Computed values

We ran PBEsol on TeO3 (R-3c) (+3.38% shear strain between [0001] and [11-20]) and found that its calculated band gap Eg is 1.29 eV. In the lab, unstrained TeO3 (R-3c) shows an optical gap of 3.1 eV (at an unstated temperature, by diffuse reflectance).

When TiVSi₂ (Pmmm, #47) is calculated with r²SCAN, the calculated band gap Eg is 0.00 eV.

We ran LDA on La3TiBi2O9 (Cmmm) (remark: doubtful: it includes the strain energy of another functional's geometry) and found that its formation energy is -2.47 eV atom⁻¹.

When Hf₂S (P6₃/mmc, #194) (+1.5% biaxial (112̄0) strain at constant perpendicular cell length) is calculated with PET-MAD-S 1.6 (machine-learned potential), the E(ε) − E(0) is 8.058 meV per atom and the mean biaxial stress (tension positive) is 4.350 GPa.